Calculated properties

r2SCAN+rVV10 gives CaNiO in P42/mmc (on the lattice of CaNiN) a magnetic moment per atom of 0.00 μB/atom.
r2SCAN-L gives K4Ta3NbO12 in Im-3m (+2% biaxial strain in the (111) plane) a mean atomic volume of 13.1 A^3/atom.
MACE-MPA-0 (machine-learned potential) predicts that RuBi2AlO6 in R-3 has a bulk modulus B0 of 113 GPa.
r²SCAN gives La2Pd4GaAl3 in P-4m2 (uniaxial [001] strain of -3.6%, laterally clamped) a theoretical energy gap of 0.00 eV.
r²SCAN gives CsSrSb in P63/mmc a mean atomic volume of 39.5 A^3/atom.
r²SCAN gives ordered Ga0.5Al0.5N in Cm (ε_biax = -2.4% in the (001) plane, all other strains zero) a me* of 0.27 m_0.
Experiment gives TiSi2 (Fddd) a formation enthalpy of -160 kJ/mol (mass spectrometry). OFR2 predicts that C49-TiSi2 (remark: doubtful: it includes the strain energy of another functional's geometry) has a ΔHf of -0.54 eV per atom.
BEEF-vdW gives C16H22Br6F2N2Pb in P-1 a mean atomic volume of 14.0 A^3/atom.